DFT results

HSE predicts that In2BiSbS6 in Pmn21, #31 (remark: without LO-TO splitting) has a highest Γ-point phonon frequency of 340 1/cm.
HSE predicts that TaVN2 in Pmn21, #31 has an electronic density of states near the Fermi level (within about 0.2 eV) of 0.191 states/eV per atom.
GGA-PBEsol predicts that TiNb2Si2 in P4/mbm has an electronic density of states near the Fermi level (within about 0.2 eV) of 0.284 states/eV per atom, a G_VRH of 132.1 GPa, a Young's modulus (Voigt–Reuss–Hill average) of 322.7 GPa, a second-order elastic constant C11 of 365.9 GPa, a second-order elastic constant C12 of 102.1 GPa and a second-order elastic constant C13 of 120.5 GPa.
GGA-PBEsol predicts that Rb6OTe2 in P-3m1 has a bulk modulus of 16 GPa.
HSE gives V4Cr in R-3m, #166 a computed energy gap of 0.00 eV.
HSE predicts that Ba2CaCdC4O12 in Pm, #6 has a computed minimum direct band gap of 5.654 eV.
r²SCAN gives In2CuO4 in I4/mmm an electronic density of states near the Fermi level (within about 0.2 eV) of 0.195 states/eV per atom.
r2SCAN+SOC gives TlMgAlCl6 in P312, #149 a volume per atom of 27.2 Å³/atom.
When TiRh3 (Pm-3m) is measured, the volume is 13.96 Å³/atom (diffraction). HSE gives TiRh3 in R-3m, #166 a volume per atom of 13.7 Å³/atom.
When SnGeS3 (monoclinic) is measured, the band gap is 2.23 eV. HSE predicts that SnGeS3 in R-3, #148 has a computed energy gap of 0.74 eV.
DFT-LDA gives V2TiMoSi4 in Pm, #6 an electronic density of states near the Fermi level (within about 0.2 eV) of 0.859 states/eV per atom.
GGA-PBEsol predicts that Zr2AlN in R-3m, #166 has a crystal density of 5.760 g/cm^3, a mean NN distance of 2.431 Å, a unit-cell parameter a of 3.211 Å, a c of 21.64 Å and an average Zr-site bond length (3 nearest neighbors) of 2.246 Å.